r2SCAN meta-GGA predicts that a Sb substitutional on Se in Sr2Fe3O3Se2 (No. 55) (on 1 of 8 sublattice sites) has a substitution energy of 2.2 eV.

DFT (PBEsol) predicts that the Co-Ag-Al compound Co4AgAl5 (No. 123) has a DOS within ~0.2 eV of E_F of 0.494 states/eV per atom, a G_VRH of 83.47 GPa, a modulus of elasticity (Hill average) of 214.2 GPa, an elastic stiffness c11 of 283.9 GPa, an elastic stiffness c12 of 99.26 GPa and an elastic stiffness c13 of 134.9 GPa.

r2SCAN+D3(BJ)-ATM gives WMo3Se8 (tungsten molybdenum selenide) (No. 187) a theoretical largest E_g near the Fermi energy of 1.027 eV and a theoretical energy separation between the highest filled and lowest empty states of 1.027 eV.

r2SCAN+rVV10 predicts that the (100) surface of W-Cr compound W4Cr5 (No. 139) (8.9 Å thick) has a work function of 4.2 eV.

DD-r2SCANH predicts that an O substitutional on F (next to 1 Ga) in MgAg2GaF7 (magnesium silver gallium fluoride) (No. 74) (on 1 of 28 sublattice sites) has a theoretical energy separation between the highest filled and lowest empty states of 4.532 eV, a total spin moment m_s of the cell of 1 Bohr magnetons and a largest local magnetic moment (spin contribution) of 0.572 Bohr magnetons.

PET-OMat-S (machine-learned potential) gives Fe substituting for Si in Ru2Si (Pnma) (1 in 8) a substitution energy of 1.5 eV.

OFR2 gives a neutral Nb vacancy defect (site 1 of 2) in TiNbN2 (titanium niobium nitride) (No. 10) (pure-element reservoirs, 24-atom supercell) (remark: doubtful: it includes the strain energy of another functional's geometry) a formation energy E_f of 1.3 eV.

HSE06 hybrid DFT predicts that a rock-salt potassium bromide(001) slab (16.4 Å thick) has a fraction of incident light absorbed by the unsupported film at 589 nm of 0.000 % and a fraction of incident light absorbed by the unsupported film at 193 nm of 3.848 %.

DFT-LDA gives a Sn substitutional on Ge in Ca3PdGa3Ge2 (calcium palladium gallium germanide) (No. 157) (on 1 of 6 sublattice sites) a DOS within ~0.4 eV of E_F of 0.369 states/eV per atom.

HSE06+D3(BJ) predicts that a Br substitutional on Se (next to 3 Zr) in Zr2TiSe3Te3 (No. 8) (on 1 of 9 sublattice sites) has a substitution energy of -0.1 eV.

HSE03+SOC predicts that the (110) surface of Sc-Ta-Co-Bi compound ScTaCo2Bi2 (No. 31) (7.7 Å thick) has a theoretical bandgap energy of 0.4 eV.

DFT (PBEsol) predicts that a Nb substitutional on Pd in Pd-In compound Pd2In3 (No. 164) (on 1 of 12 sublattice sites) (remark: doubtful) has a substitution energy of 2.4 eV.

HSE06 hybrid DFT gives RbKBa4Bi2O10 (No. 12) a ΔE_mix vs. Immm KBa2BiO5 and Immm RbBa2BiO5 of 0.016 meV per atom.

r2SCAN+SOC gives the Rh-Pt compound RhPt8 (No. 139) an average volume per atom of 15 Å³ per atom.

HSE06 hybrid DFT gives a Hf substitutional on Mo in β-molybdenum diboride (on 1 of 8 sublattice sites) a DOS within ~0.4 eV of E_F of 0.211 states/eV per atom.

HSE06 hybrid DFT gives a Ti substitutional on vanadium in NaCaVO4 (sodium calcium vanadium oxide) (No. 63) (on 1 of 4 sublattice sites) a total spin moment m_s of the cell of 1 Bohr magnetons.

optB88-vdW gives the (010) surface of Nb-W-Mo compound Nb3WMo2 (No. 8) (9.6 Å thick) a work function of 4.0 eV.

N12 gives the Ni-Au-Ag-Sn compound Ni6AuAg3Sn2 (No. 156) a heat of formation of 0.0 eV/atom.

rev-vdW-DF2 predicts that an Ag substitutional on Te (6-fold site) in Te4O9 (No. 148) (on 1 of 8 sublattice sites) has a total spin moment m_s of the cell of 0.969 Bohr magnetons and a largest local magnetic moment (spin contribution) of 0.065 Bohr magnetons.

r2SCAN meta-GGA predicts that cubic titanium monoxide has a DOS within ~0.4 eV of E_F of 0.659 states/eV per atom.

TM predicts that a two-dimensional crystal of PtSSe (No. 6) (N = 2 layers) has an electron affinity χ of 4.6 eV.

r2SCAN meta-GGA gives Al4B4P2Sb5As (No. 1) a crystallographic density D_x of 4.500 g/cm^3, an average distance from each atom to its closest neighbor of 2.259 angstrom, a lattice parameter a of 7.231 angstrom, a b lattice parameter of 7.623 angstrom, a c-axis length of 7.715 angstrom and a mean interatomic distance between arsenic and its 4 nearest neighbouring atoms of 2.307 angstrom.

DFT (PBEsol) predicts that the Ta-Co-Ga compound TaCo2Ga (No. 225) has a lattice parameter a of 5.879 angstrom. When TaCo2Ga (Fm-3m) is measured, a = 5.923 Å (diffraction).

DFT-LDA gives a two-dimensional crystal of WMoS3Se (No. 26) (N = 3 layers) (remark: doubtful) a valence band maximum below the vacuum level of 5.9 eV.

r2SCAN meta-GGA predicts that a Ba2SeTe(010) slab (No. 59) (16.9 Å thick) has a theoretical bandgap energy of 2.0 eV.

r2SCAN meta-GGA predicts that the (110) surface of Pd3CuIn2 (P4/mmm) (9.2 Å film) has an average distance from each atom to its closest neighbor of 2.673 angstrom, a distance between the top and bottom atomic planes of the slab of 7.459 angstrom and a minimum atomic pair distance r_min of 2.592 angstrom.

DFT (PBEsol) predicts that a LaRhNiSnAs(100) slab (No. 129) (8.6 Å thick) has a work function of 4.1 eV.

DFT (PBEsol) gives the (001) surface of KAuS3 (potassium gold sulfide) (No. 15) (10.3 Å thick) a valence band maximum below the vacuum level of 4.9 eV.

DFT-LDA gives Zr2PdS6 (P-1) a theoretical bandgap energy of 0.4 eV.

HSE12 gives a Hf3Ti2C2N3(010) slab (No. 44) (6.7 Å thick) a DOS within ~0.2 eV of E_F of 0.197 states/eV per atom.

r2SCAN meta-GGA predicts that Cs2ReFBr5 (No. 107) (remark: not the ground state) has a largest local magnetic moment (spin contribution) of 1.618 Bohr magnetons.

r2SCAN meta-GGA gives CaAlGaB2O7 (R3c) a ΔE_mix vs. R-3c CaAl2B2O7 and R-3c CaGa2B2O7 of -1.167 meV per atom.